DFT results

DFT-HSE06 run on monoclinic Sr9Ag2Zn4O14 (space group C2/m, No. 12) finished: V/N = 15.7 Å3/atom
DFT-r2SCAN run on rhombohedral Ba5OS4 (space group R-3m, No. 166) finished: V/N = 30.4 Å3/atom
DFT-r2SCAN run on orthorhombic Mg2ZnSeS2 (space group Cmc21, No. 36) finished: V/N = 22.8 Å3/atom
DFT-r2SCAN run on orthorhombic Ba3Rh (space group Immm, No. 71) finished: V/N = 48.4 Å3/atom
DFT-r2SCAN run on tetragonal ThMg2Si2 (space group P4/mmm, No. 123) finished: V/N = 20.7 Å3/atom
DFT-r2SCAN run on tetragonal CuGa2AsTe2 (space group I-4m2, No. 119) finished: V/N = 25.7 Å3/atom
DFT-r2SCAN run on PbCu2Se2S (space group Cmc21) finished: V/N = 23.4 Å3/atom
DFT-r2SCAN run on tetragonal Cu2MgGeTe4 (space group I-42m, No. 121) finished: V/N = 28.4 Å3/atom
r2SCAN+rVV10 run on monoclinic Th4SiAs3 (space group P2/c, No. 13) finished: V/N = 27.1 Å3/atom
DFT-r2SCAN run on tetragonal CaAg2GeSe4 (space group P-42m, No. 111) finished: V/N = 27.8 Å3/atom
DFT-r2SCAN run on MnRh2O4 (space group Fd-3m) finished: V/N = 11.4 Å3/atom
r2SCAN+U run on monoclinic Ca4MgGa8O17 (space group C2, No. 5), spin polarization neglected finished: V/N = 11.3 Å3/atom
r2SCAN+rVV10 run on cubic Zn3BeTe4 (space group P-43m, No. 215) finished: V/N = 26.6 Å3/atom
DFT-r2SCAN run on orthorhombic Sr6Ni (space group Pnma, No. 62) finished: V/N = 48.5 Å3/atom
HSEsol run on monoclinic Tl2ZrSe3 (space group P21/m, No. 11) finished: V/N = 27.6 Å3/atom
r2SCAN+D4 run on monoclinic Sb2C4O5F12 (space group C2/c, No. 15) finished: V/N = 13.9 Å3/atom [observed: volume 14.76 Å³/atom (diffraction)]